Calculated properties

1. ZnPbAsP [I2₁2₁2₁, No. 24]: r2SCAN calculated band gap 0.0 eV
2. KLiSi2O5 [P21]: r2SCAN+rVV10 calculated band gap 5.6 eV
3. InAlP₂ [P4̄m2, No. 115], start: r²SCAN: GW (G0W0 from r2SCAN) calculated band gap 2.5 eV; vs expt.: Al0.5In0.5P (alloy, F-43m): smallest direct gap = 2.61 eV (film, 6e+17 carriers per cm³, p-type cladding layer in laser structure, photoreflectance)
4. AlSiCN [P3m1, No. 156]: HSE06 calculated band gap 1.5 eV
5. Ga₂VO₄ [Imma, No. 74]: HSE06 calculated band gap 0.6 eV
6. LiScSe₂ [R3̄m, No. 166]: HSE06 with spin-orbit coupling calculated band gap 1.9 eV
7. InTe₂Se [P2₁/m, No. 11]: HSE06 calculated band gap 0.0 eV
8. RbNdS₂ [R3̄m, No. 166]: r2SCANh (remark: 4f levels left out) calculated band gap 3.2 eV
9. In₅P₃S₃ [Pmm2, No. 25]: HSE06 calculated band gap 1.7 eV
10. B2CS [I-42d]: r2SCAN+rVV10 calculated band gap 1.6 eV
11. RbSb₂Se₄ [P1̄, No. 2]: r2SCAN+rVV10 calculated band gap 1.2 eV
12. Na₂MgGeO₄ [Pc, No. 7]: HSE06 calculated band gap 5.2 eV
13. Ba₂ScO₃F [Immm, No. 71]: HSE06 calculated band gap 4.5 eV
14. triclinic CaGe₂O₅: HSE06 calculated band gap 4.6 eV
15. BiNbO4 [P-1]: HSE06 calculated band gap 3.8 eV; vs expt.: band gap = 3.36 eV (powder, diffuse reflectance)
16. La2CdO2Se2 [P42/nmc]: r2SCAN+rVV10 calculated band gap 2.6 eV; vs expt.: band gap = 3.3 eV (tetragonal, approximate)
17. Lu₄Hf₃O₁₂ [P1̄, No. 2]: an optimally tuned hybrid with spin-orbit coupling calculated band gap 7.0 eV
18. Sn₁₁MoO₂₄ [Pmmm, No. 47]: HSE06 calculated band gap 1.1 eV
19. Cd₄SiSe₆ [Cc, No. 9]: QSGW calculated band gap 2.5 eV; vs expt.: band gap = 1.74 eV (single crystal, direct, photocurrent quantum yield spectra)
20. natisite-type Li₂TiSiO₅: GW (G0W0 from r2SCAN) calculated band gap 6.5 eV
21. Ba₃BiO [Pm3̄m, No. 221]: r2SCAN+rVV10 calculated band gap 0.0 eV
22. HfZr15O32 [P1]: r2SCAN0 calculated band gap 6.6 eV
23. BaIn2Te4 [I422]: HSE06 calculated band gap 1.5 eV
24. Sr₁₆MgZn₇P₁₆ [P1, No. 1]: HSEsol calculated band gap 1.5 eV
25. HfZr₃O₈ [P1, No. 1]: evGW0 calculated band gap 6.1 eV
26. scheelite-type NaBiW₂O₈ [I4̄, No. 82]: HSE06+D3 calculated band gap 4.2 eV; vs expt.: NaBiW2O8 (alloy, I41/a): band gap = 3.47 eV (optical absorption)
27. SmCuP₂ [I4/mmm, No. 139]: r2SCAN (remark: 4f levels left out) calculated band gap 0.0 eV
28. Cs₂TiS₃ [Cmcm, No. 63]: r2SCAN+rVV10 calculated band gap 1.5 eV
29. GaAl₂P₃ [Cc, No. 9]: HSE06 calculated band gap 2.3 eV
30. Ba₂ZnO₃ [C2/c, No. 15]: an optimally tuned hybrid with spin-orbit coupling calculated band gap 5.0 eV
31. Cr₂Rh₂N [R3̄m, No. 166]: r2SCAN+rVV10 calculated band gap 0.0 eV
32. CuCd₂InS₄ [Pmn2₁, No. 31]: r2SCAN calculated band gap 0.7 eV